Computed values

[MACE-MPA-0 (machine-learned potential)] B19 TiAu (space group Pmma), at 2.5 GPa: volume = 17 Å³ per atom; vs experiment: TiAu (Pm-3m) at ambient pressure: volume = 17.23 Å³/atom (diffraction)
[PET-OMat-S (machine-learned potential)] α-cristobalite GeO2 (space group P41212): volume = 16 Å³ per atom; vs experiment: GeO2 (P42/mnm): volume = 9.26 Å³/atom (diffraction)